1. Ga$_3$NPSb (P3m1): PET-MAD-S 1.6 (machine-learned potential) C$_{44}$ 33.62 GPa, Poisson's ratio (Voigt–Reuss–Hill average) 0.325, speed of sound (longitudinal, polycrystalline) 4.724 km/s, polycrystalline shear wave velocity 2.405 km/s, Θ$_D$ (elastic) 297.4 K
2. PdPt$_3$SiGe$_3$ (Pm): SevenNet-0 (machine-learned potential) Voigt–Reuss–Hill shear modulus 15.79 GPa, VRH Young's modulus 45.61 GPa
3. NiV2O6 (P-1), +2% uniaxial strain along [001]: BLYP maximum spin magnetic moment on a single atom 1.410 Bohr magnetons
4. RuV$_2$WO$_{10}$ (Pmn2$_1$): PBE theoretical band gap 0.00 eV
5. ordered Mg$_{0.25}$Cd$_{0.25}$Zn$_{0.5}$O (Pm): HSE06@PBE theoretical band gap 2.40 eV
6. B-tantalum pentoxide: PBEsol+U average volume per atom 11.9 Å³ per atom [expt.: Ta2O5 (Pmmm): volume 12.73 Å³/atom (diffraction)]
7. ScAlIn$_2$O$_6$ (R3), -1.5% uniaxial strain along [0001]: PBE average volume per atom 11.6 Å³ per atom
8. YSc$_7$N$_8$ (P2/m), -3% biaxial strain in the (001) plane: revPBE theoretical band gap 0.00 eV
9. rock-salt VH (Fm-3m): PBE near-Fermi-level density of states (DOS, window half-width ≈ 0.2 eV) 0.820 states/eV per atom, Fermi-surface average of v$_F$ 2.949 10⁵ m/s
10. Ge$_2$Y$_2$Te$_5$ (P$\bar{3}$m1), +1.5% biaxial strain in the (0001) plane, other dimensions held: HSE06@PBE theoretical band gap 1.34 eV
11. InBCO, sheet: PBEsol (remark: doubtful) CBM depth below vacuum 6.62 eV
12. Co$_5$Pd$_3$ (P$\bar{6}$m2): PBE magnetic moment per atom 1.19 μ_B/atom
13. ordered SrTi$_{0.5}$Hf$_{0.5}$O$_3$ (P4/mmm): PBEsol average volume per atom 13.0 Å³ per atom
14. InGaAlSb$_3$ (Cm), Cm order with 57% unlike pairs: r2SCAN electron band mass 0.05 m0
15. ordered Zr$_{0.5}$Ti$_{0.5}$N (P2/m), -1.2% uniaxial strain along [001]: r2SCAN near-Fermi-level density of states (DOS, window half-width ≈ 0.4 eV) 0.377 states/eV per atom, ΔE vs. the undeformed cell 1.855 meV per atom, uniaxial stress (tension positive) -4.604 GPa
16. Hf2Zr2Ti3N7 (R3m), +1.5% biaxial strain in the (0001) plane: PBEsol near-Fermi-level density of states (DOS, window half-width ≈ 0.4 eV) 0.344 states/eV per atom
17. Sr$_2$AsF (P4/mmm): SevenNet-l3i5 (machine-learned potential) lowest optical phonon frequency at Γ (imaginary shown as negative) 37.19 cm⁻¹
18. SnPbSSe, isolated sheet: PW91 theoretical band gap 1.26 eV
19. CoNiSi2 (Pmm2): LDA near-Fermi-level density of states (DOS, window half-width ≈ 0.2 eV) 0.488 states/eV per atom, Fermi-surface average of v$_F$ 3.190 10⁵ m/s, maximum spin magnetic moment on a single atom 0.002 Bohr magnetons
20. D022 vanadium trialuminide: PBEsol Fermi-surface average of v$_F$ 2.222 10⁵ m/s
21. TiMo$_2$VS$_8$ (P$\bar{6}$m2): PBE+D3(BJ) near-Fermi-level density of states (DOS, window half-width ≈ 0.4 eV) 0.255 states/eV per atom, spin polarization around the Fermi energy -9.39 %, maximum spin magnetic moment on a single atom 0.764 Bohr magnetons
22. CaZrMn4Si4 (C2/m): PET-OMat-S (machine-learned potential) bulk modulus K 130 GPa
23. rhombohedral lanthanum aluminate, -0.8% biaxial strain in the (0001) plane: PET-OMat-S (machine-learned potential) ΔE vs. the undeformed cell 1.857 meV per atom, average of the two in-plane principal stresses (tension taken as positive) -3.383 GPa
24. Pb$_2$InVO$_6$ (Pmm2), +1% biaxial strain in the (001) plane: rev-vdW-DF2 ΔE vs. the undeformed cell 1.260 meV per atom, average of the two in-plane principal stresses (tension taken as positive) 1.435 GPa
25. MgSnZn2O4 (P-42m), at 4 GPa: MACE-MPA-0+D3(BJ) (machine-learned potential) average volume per atom 13.2 Å³ per atom
26. KLaZr$_2$O$_6$ (I$\bar{4}$2m): r2SCAN electron band mass 3.86 m0
27. ordered Ge$_{0.375}$Si$_{0.625}$ (Amm2), -2.4% uniaxial strain along [010], other dimensions held: GFN1-xTB (tight binding) ΔE vs. the undeformed cell 6.112 meV per atom, uniaxial stress (tension positive) -3.621 GPa
28. GdTiO$_3$Cl (C2/m): PBE+U theoretical lowest unoccupied minus highest occupied band energy on the Brillouin-zone sampling grid (can exceed the band gap, 0 if smaller than 0.1 eV) 3.16 eV
29. C5Si (P3m1), +1.5% biaxial strain in the (0001) plane: PBEsol lowest optical phonon frequency at Γ (imaginary shown as negative) 278.8 cm⁻¹, orientationally averaged electronic relative permittivity ε$_r$,∞ 6.938, n$_{avg}$ (long-wavelength limit, mean over directions) 2.634, optical anisotropy Δn (n$_e$ − n$_o$) -0.054
30. ScGa$_2$BN$_4$ (Pm): LDA electron band mass 0.27 m0
31. c-boron arsenide: r2SCAN theoretical band gap 1.38 eV [expt.: band gap 1.83 eV (zincblende, single crystal, UV-Vis transmission)]
32. YSn$_3$ (Fm$\bar{3}$m): PBEsol lowest optical phonon frequency at Γ (imaginary shown as negative) 75.76 cm⁻¹